compound  symmetry  system  theory  result  experimental value
ReCo<sub>2</sub>Ir  No. 63  -  DFT (r2SCAN)  E<sub>f</sub> -0.01 eV per atom  -
Cu<sub>2</sub>Mg<sub>2</sub>O<sub>3</sub>  No. 16  spin-restricted  DFT (r2SCAN)  calculated band gap 0.70 eV  -
Nd2Zr3N3  P2/c  -  DFT (r2SCAN)  mean atomic volume 17.4 Å³/atom  -
Pd<sub>6</sub>GeSb<sub>2</sub>  No. 189  -  DFT (r2SCAN)  exothermicity of reaction with solid S 0.48 eV per S atom; relative mass increase Δm/m<sub>0</sub> for the first S uptake step 13.4 %  -
FeCrTe5  Pnnm  -  r2SCAN+rVV10  magnetization M 0.88 μB/atom  -
Hf6O12(O2)  P-1  -  r2SCAN+rVV10  volumetric mass density 9.00 g/cm³; energy relative to the most stable decomposition products 48 meV per atom; E<sub>coh</sub> 7.44 eV per atom  -
chalcopyrite MgSiAs<sub>2</sub>  -  -  DFT (r2SCAN)  E<sub>f</sub> -0.42 eV per atom  -
BaYGe<sub>2</sub>  No. 14  spin-restricted  DFT (r2SCAN)  calculated band gap 0.00 eV  -
TaBeB  No. 189  -  DFT (r2SCAN)  E<sub>f</sub> -0.43 eV per atom  -
Mg3WP4  P-1  -  r2SCAN+rVV10  mean atomic volume 18.4 Å³/atom  -
BaRu<sub>2</sub>Sb<sub>2</sub>  No. 139  -  DFT (r2SCAN)  magnetization M 0.00 μB/atom  -
CrGeO3(OH)  Cc  -  hybrid DFT (HSE06)  calculated direct gap E<sub>g</sub>^dir 4.36 eV; calculated E<sub>gap</sub> with SO coupling 4.06 eV  -
Tl<sub>2</sub>SnS<sub>2</sub>  No. 164  -  DFT (PBEsol)  E<sub>f</sub> -0.36 eV per atom  -
Rh<sub>2</sub>Pd<sub>2</sub>CdZn<sub>3</sub>  No. 123  -  DFT (r2SCAN)  volumetric mass density 10.53 g/cm³; energy relative to the most stable decomposition products 15 meV per atom; E<sub>coh</sub> 3.56 eV per atom; density of states at the Fermi energy 0.36 per eV per atom  -
BaMn2N2  C2/c  -  DFT (r2SCAN)  calculated band gap 0.98 eV  -
CuMgGe<sub>3</sub>N<sub>5</sub>  No. 14  -  DFT (r2SCAN)  E<sub>f</sub> -0.33 eV per atom  -
CeCoC  No. 14  -  DFT (r2SCAN)  magnetization M 0.33 μB/atom  -
ZnAlPO  P1  no spin  r2SCAN+rVV10  calculated band gap 0.33 eV  -
Y<sub>2</sub>Tc<sub>2</sub>O<sub>7</sub>  No. 227  -  DFT (r2SCAN)  resultant moment per magnetic site with spin orientations relaxed 0.00 μ_B  -
LuIrB<sub>4</sub>  No. 55  -  DFT (r2SCAN)  modulus of rigidity 142.5 GPa; Young's modulus E 358 GPa  -
Zr3Co3Ge2P  P-62m  double counting: fixed, bands: pbesol, kelvin: 600  PBEsol+DMFT at 600 K with a fixed double counting, paramagnetic  charge gap of the paramagnetic DMFT solution 0.0 eV; DMFT quasiparticle mass enhancement m*/m<sub>b</sub> 1.64; electronic specific heat coefficient γ per formula unit from dynamical mean-field theory 42.2 mJ/(mol K²); maximum persistent local moment μ<sub>loc</sub> (one Cartesian component, paramagnetic DMFT) 0.48 μ_B; max. local √⟨m_z²⟩ (DMFT) 1.50 μ_B  -
MgIn<sub>2</sub>SiN<sub>4</sub>  No. 7  -  DFT (r2SCAN)  magnetization M 0.00 μB/atom  -
Co<sub>2</sub>Fe<sub>2</sub>VO<sub>6</sub>(PO<sub>4</sub>)  No. 5  -  r2SCAN+U  maximal altermagnetic spin-splitting energy 0.33 eV; average altermagnetic (AM) splitting of opposite-spin bands 0.088 eV; energy gain of the most stable altermagnetic configuration over the lowest non-altermagnetic one 17.1 meV per magnetic atom  -
CsCuHfS<sub>3</sub>  No. 63  -  hybrid DFT (HSE06)  calculated direct gap E<sub>g</sub>^dir 1.67 eV; calculated E<sub>gap</sub> with SO coupling 1.67 eV  band gap = 1.7 eV (powder, diffuse reflectance)
Ho<sub>4</sub>Ga<sub>2</sub>AlSi<sub>2</sub>  No. 12  -  DFT (r2SCAN)  volumetric mass density 7.67 g/cm³; energy relative to the most stable decomposition products 9 meV per atom; density of states at the Fermi energy 0.46 per eV per atom  -
Mg<sub>3</sub>Fe<sub>13</sub>V<sub>8</sub>O<sub>32</sub>  No. 12  -  DFT (r2SCAN)  modulus of rigidity 75 GPa; Young's modulus E 198 GPa  -
ZnGaAlAs<sub>2</sub>S  No. 44  -  hybrid DFT (HSE06)  calculated band gap 1.27 eV  -
Bi4TeS5  Cmc21  -  r2SCAN+rVV10  magnetization M 0.00 μB/atom  -
Co<sub>3</sub>RhSi<sub>2</sub>  No. 31  -  DFT (r2SCAN)  volumetric mass density 8.04 g/cm³; energy relative to the most stable decomposition products 41 meV per atom; E<sub>coh</sub> 5.24 eV per atom; density of states at the Fermi energy 0.53 per eV per atom  -
SrCoMnN<sub>2</sub>  No. 13  -  DFT (r2SCAN)  maximum local magnetic moment 2.75 μ_B; saturation magnetic polarisation J<sub>s</sub> 0.00 T; absolute spin polarisation at the Fermi level 0.00 %; energy change from FM to the most stable non-FM ordering -194 meV per magnetic atom  -
Na<sub>2</sub>MgMn<sub>2</sub>P<sub>2</sub>F<sub>2</sub>  No. 139  -  DFT (r2SCAN)  calculated direct gap E<sub>g</sub>^dir 1.22 eV  -
eta-Ta<sub>2</sub>N<sub>3</sub>  -  -  DFT (r2SCAN)  volumetric mass density 13.49 g/cm³; energy relative to the most stable decomposition products 55 meV per atom; E<sub>coh</sub> 7.29 eV per atom; density of states at the Fermi energy 0.26 per eV per atom  -